Cs2Sn2S5 (P-43m, No. 215) was studied in r²SCAN+rVV10, where its volume equals 39.3 Å^3/atom.
Ca2ZnGa2 (Cmcm, No. 63) was studied in r2SCAN meta-GGA, where its volume equals 23.0 Å^3/atom.
SiSe (silicon monoselenide) (Pnma, No. 62) was studied in vdW-DF-cx, where its volume equals 21.0 Å^3/atom.
YPd2Si (Pnma, No. 62) was studied in r2SCAN meta-GGA, where its volume equals 17.5 Å^3/atom.
Within r²SCAN+rVV10, TaOCl2 (tantalum oxydichloride) (C2/m, No. 12) is found to have a volume of 19.9 Å^3/atom.
Na3AgIn2 (Fd-3m, No. 227) was studied in r2SCAN meta-GGA, where its volume equals 26.5 Å^3/atom. In the lab, it shows a volume of 26.87 Å³/atom (diffraction).
Hf3CdB4 (R-3m, No. 166) was studied in r2SCAN meta-GGA, where its volume equals 12.8 Å^3/atom.
LiBO2 (P41212) was studied in r2SCAN meta-GGA, where its volume equals 7.2 Å^3/atom. Measurements on LiBO2 (P21/c) find a volume of 9.26 Å³/atom (diffraction).